First-principles data

Compound & Space group & Case & Functional & Atomic volume [Å3/atom] & observed \\
\hline
Co$_{6}$BSn$_{2}$ & P$\bar{6}$2m & - & PET-OMat-S (machine-learned potential) & 12.6 & - \\
Ti$_{2}$TaNbCo$_{12}$ & P4/mmm & under uniaxial strain of -1.6% in the [100] direction & SevenNet-0 (machine-learned potential) & 11.8 & - \\
HfZr$_{7}$C$_{4}$O & R3m & - & MACE-MPA-0 (machine-learned potential) & 15.7 & - \\
cubic perovskite SrNbO$_{3}$ & - & P = 5 GPa & GGA-PBEsol & 12.7 & SrNbO3 (Pnma) at ambient pressure: volume = 13.07 Å³/atom (diffraction) \\
Ag$_{3}$Au$_{5}$Al$_{6}$ & Amm2 & - & r²SCAN & 16.4 & - \\
CdSiSe & P3m1 & P = 1 GPa & r²SCAN & 21.1 & - \\
Co3Zn2Pb & P-3m1 & - & PET-OMat-S (machine-learned potential) & 13.5 & - \\
Pd$_{2}$CuSn & Pmmn & - & PET-OMat-S (machine-learned potential) & 15.8 & - \\